First-principles data

## SmAgO2 (R-3m)
MACE-MPA-0 (machine-learned potential) results
volume: 18.2 Å³/atom

## SnPdTe3Se (P3m1), +0.75% biaxial strain in the (0001) plane
DFT-r2SCAN results
volume: 27.1 Å³/atom

## Mg2Sn2PAs3 (Cc)
DFT-PBEsol results
volume: 26.9 Å³/atom

## Y2Cr2C3 (C2/m), -2% biaxial strain in the (001) plane
MS-B86bl results
volume: 13.2 Å³/atom

## C14H18Br2N2Pd (P-1)
rVV10 results
volume: 10.1 Å³/atom
expt.: volume 10.39 Å³/atom (100 K, diffraction)

## Sr2Sc2O5 (P4/mmm), -2% strain applied along the [100] axis
SevenNet-0 (machine-learned potential) results
volume: 14.8 Å³/atom

## MnFeCoNi (Pmmm), external pressure of 3 GPa
DFT-PBEsol results
volume: 10.4 Å³/atom

## Pt3SSe5 (Cm)
rev-vdW-DF2 results
volume: 20.3 Å³/atom

## TaTi2Mo13 (P4/mmm)
DFT-PBEsol results
volume: 15.4 Å³/atom

## NaCuMnSe2 (Cm)
DFT-r2SCAN results
volume: 20.7 Å³/atom

## 1T-tantalum ditelluride (P-3m1)
rev-vdW-DF2 results
volume: 26.9 Å³/atom
expt.: TaTe2 (C2/m): volume 26.32 Å³/atom (diffraction)

## Si5Ge3C2 (Cm), at 6 GPa
DFT-PBEsol results
volume: 15.7 Å³/atom